Formula, Space group, System, Functional, Volume [Å³ per atom], observed
KrF3, P21/c, -, r2SCAN+D3(BJ), 16.2, -
WGaP, C2, -, DFT (r2SCAN), 14.4, -
Cu₃Sn, "P6₃/mmc, no. 194", biaxially strained by +2.4% in the (112̄0) plane, OFR2, 14.1, "unstrained Cu3Sn (Cmcm): volume = 14.29 Å³/atom (293 K, diffraction)"
NaLiInSbS4, P2/m, -, hybrid DFT (HSE06), 20.6, -
MgGaSiN₃, "Cc, no. 9", -, SevenNet-l3i5 (machine-learned potential), 11.1, -
Ag₃NO₃Se, "R3c, no. 161", -, MACE-MPA-0 (machine-learned potential), 15.8, -
Ba₃ZnAs₂O, "P4/mmm, no. 123", 1 GPa, DFT (LDA), 30.4, -
ordered Na₀.₇₅Li₀.₂₅O, "Amm2, no. 38", -, SevenNet-0 (machine-learned potential), 14.1, -
Sc₄RhAu₂Ga, "R3̄m, no. 166", -, DFT (r2SCAN), 18.6, -
BePbN₂, "I4̄2d, no. 122", -, DFT-PBEsol, 11.8, -
Pb₄SnSe₂Te₃, "Imm2, no. 44", biaxially strained by +3% in the (010) plane, PET-OMat-S (machine-learned potential), 34.6, -
SnSi₅, "P2/c, no. 13", -, DFT-PBEsol, 22.1, -